tetragonal CoIn2S4 [I-4, no. 82] / vdW-DF2 / net moment: 0.43 μB per atom
L12-ordered CoPt3, uudd state / AM05 / net moment: 0.00 μB per atom [experimental value: Co0.25Pt0.75 (Pm-3m): saturation moment per atom 0.61 μB]
monoclinic ZrV2Te4 [C2/m, no. 12], in the unit cell of TiV2Te4 / PBEsol / net moment: 0.33 μB per atom
WIr2Co [I4/mmm], spins up-down-up-down / WC / net moment: 0.00 μB per atom
L12 VPt3 / v2-sregTM / net moment: 0.32 μB per atom [experimental value: saturation moment per atom 0.0253 μB (Cu3Au type, atomically ordered)]
monoclinic V5Te8 [C2/m, no. 12] / HSE06 / net moment: 0.70 μB per atom
Ca2RuAgO6 [R3] / PBEsol / net moment: 0.10 μB per atom
CaCoS2O8 [C2/m], spins 120° spiral / HSEsol / net moment: 0.00 μB per atom